crystal; symmetry; lab value; method; remark; result
As2TeSe2; C2/m; -; HSE06; -; calculated minimum direct band gap 1.13 eV
cubic zinc polonide; F-43m, #216; -; HSE06; -; "calculated minimum direct band gap 0.54 eV; calculated band gap including spin-orbit coupling 0.00 eV"
Sr3SnI2; Immm; -; HSE06; -; "calculated minimum direct band gap 0.64 eV; calculated band gap including spin-orbit coupling 0.47 eV"
spinel cadmium aluminate; -; -; HSE06; -; "calculated minimum direct band gap 4.48 eV; calculated band gap including spin-orbit coupling 4.47 eV"
tetragonal As4 Cd1 Si2 Zn1; I-4, #82; -; HSE06; -; "calculated minimum direct band gap 1.66 eV; ρ_calc 4.86 g/cm^3; E_hull (compound itself excluded from the hull) 10 meV atom⁻¹"
orthorhombic B2 Li2 S5; Cmcm, #63; -; HSE06; -; calculated minimum direct band gap 3.50 eV
tetragonal Cd2 In1 Li1 Te4; I-42m, #121; -; r2SCAN+rVV10; -; calculated minimum direct band gap 1.62 eV
K3MoF6; Fm-3m; -; r2SCAN+U; -; calculated minimum direct band gap 3.70 eV
orthorhombic Ba2 Bi3 Pa1; Fddd, #70; -; r2SCAN; -; calculated minimum direct band gap 0.86 eV
tetragonal As1 Nd1 O1 Zn1; P4/nmm, #129; band gap = 1.9 eV (optical); HSE06; 4f levels left out; calculated minimum direct band gap 1.61 eV
X2-scandium oxyorthosilicate; -; -; HSE06; -; calculated minimum direct band gap 6.43 eV
monoclinic Cu1 Ga1 S1 Te1; Cc, #9; -; HSE06; -; calculated minimum direct band gap 1.69 eV
beta-ferric oxide; -; "Fe2O3 (corundum, R-3c): smallest direct gap = 2.58 eV (photoelectrochemical spectral response); Fe2O3 (hematite, R-3c): density = 5.26 g/cm³ (specific gravity)"; HSE06; -; "calculated minimum direct band gap 3.10 eV; ρ_calc 5.13 g/cm^3; E_hull (compound itself excluded from the hull) 39 meV atom⁻¹"
cubic Al1 In3 Sb4; P-43m, #215; -; HSE06; -; calculated minimum direct band gap 0.84 eV
In2AsP; P-4m2; -; HSE06; -; calculated minimum direct band gap 0.89 eV
CdBe2Se3; Cc; -; HSE06; -; "calculated minimum direct band gap 3.32 eV; calculated band gap including spin-orbit coupling 3.21 eV"
triclinic C20H19O4NS; P1, #1; -; HSE06; -; calculated minimum direct band gap 3.40 eV
tetragonal Cu1 In2 Li1 S4; I-4, #82; -; HSE06; -; calculated minimum direct band gap 2.00 eV
cubic Ag1 Al1 Cr4 S8; F-43m, #216; -; HSE06; -; "calculated minimum direct band gap 2.38 eV; ρ_calc 3.87 g/cm^3; E_hull (compound itself excluded from the hull) -22 meV atom⁻¹"
CsCoAlF6; Imma; -; HSE06; -; "calculated minimum direct band gap 5.18 eV; ρ_calc 4.16 g/cm^3; E_hull (compound itself excluded from the hull) -31 meV atom⁻¹"
Sr2CeTaO6; C2/m; -; r2SCAN+U; -; calculated minimum direct band gap 1.05 eV
trigonal Ge3 Se2 Te1; P3m1, #156; -; HSE06; -; "calculated minimum direct band gap 0.80 eV; calculated band gap including spin-orbit coupling 0.69 eV"
hexagonal Ba5 O10 Ru2; P63/mmc, #194; -; HSE06; -; calculated minimum direct band gap 2.34 eV
orthorhombic O4 Sc1 W1; Cmmm, #65; -; r2SCAN+U; -; calculated minimum direct band gap 2.27 eV
monoclinic Cu3 P1 S1 Se3; Cm, #8; -; HSE06; -; "calculated minimum direct band gap 1.51 eV; ρ_calc 5.10 g/cm^3; E_hull (compound itself excluded from the hull) 15 meV atom⁻¹"
cubic H6 Os1 Sr2; Fm-3m, #225; -; HSE06; -; calculated minimum direct band gap 3.73 eV